| Compound | Space group | Case | Functional | Computed VBM–CBM gap [eV] | experiment |
|---|---|---|---|---|---|
| Pb2MgMoO6 | I4/m, #87 | -2% biaxial strain in the (001) plane | HSE06@PBE | 2.85 | - |
| GeSb2O6 | R3 | on the lattice of SnSb2O6 | HSE | 1.90 | - |
| Lu2Si2O7 (lutetium disilicate) | C2/m, #12 | - | GGA-PBE | 4.68 | optical gap = 7.15 eV (10 K, exciton peak in synchrotron VUV luminescence excitation) |
| Zn6SeS2Te3 | P31m, #157 | -1.6% biaxial strain in the (0001) plane | HSE06@PBE | 1.17 | - |
| LiMnO2 | Pmmn | +1.5% biaxial strain in the (010) plane | HSE | 2.80 | - |
| cubic perovskite lead hafnium oxide | - | at 16 GPa | HSE06@PBE | 3.51 | PbHfO3 (perovskite, Pbam) at ambient pressure: band gap = 3.4 eV (optical measurement) |
| PbSi5C6 | P3m1, #156 | - | HSE06@PBE | 0.85 | - |
| ordered Sn0.25Ge0.75S0.25Se0.75 | R3m, #160 | - | GGA-PBEsol | 0.43 | - |
| Hf3Bi2S3 | P-62m, #189 | - | MS2 | 0.00 | - |
| NaGe3P3 | Pmc2_1, #26 | -2% biaxial strain in the (001) plane | GGA-PBE | 1.10 | unstrained NaGe3P3 (Pmc21): band gap = 2.06 eV (powder, diffuse reflectance) |
| Pb2CGe | Cm | - | r²SCAN | 0.00 | - |
| Ga3P2As | P3m1, #156 | - | PBE0 | 2.73 | - |
| BaPbPI | Pmm2 | on the lattice of BaPbAsI | GLLB-SC | 0.91 | - |
| Zn4ZrSb2As2 | P4/mmm, #123 | +3% biaxial strain in the (001) plane | r²SCAN | 0.00 | - |
| CrMoN2 | P63/mmc | +1.2% biaxial strain in the (0001) plane | r²SCAN | 0.00 | - |
| SiCO4 | Cmmm, #65 | at 10 GPa | HSE06@PBE | 4.10 | - |
| Hf3SnO8 | Pmm2, #25 | - | RPBE | 2.75 | - |
| ordered SnS0.5Se1.5 | - | two-dimensional (2D) nanosheet | HSE06@PBE | 1.45 | - |
| ordered GaSe0.5S0.5 | P-6m2, #187 | -2% uniaxial strain along [1-100] | PBE+D3(BJ) | 1.21 | - |
| Pb2AlNbO6 | P4/mmm | - | GGA-PBE | 0.93 | - |
| BiAgO2 | R-3m, #166 | - | optB88-vdW | 0.92 | - |
| Al7N2P3As2 | Cm, #8 | at 3 GPa | HSE06@PBE | 1.57 | - |
| Cs2AuInBr6 | Fm-3m, #225 | - | HSE06+D3(BJ) | 0.00 | - |
| cuprite red copper oxide | - | - | HSE | 2.07 | band gap = 2.17 eV (300 K, direct) |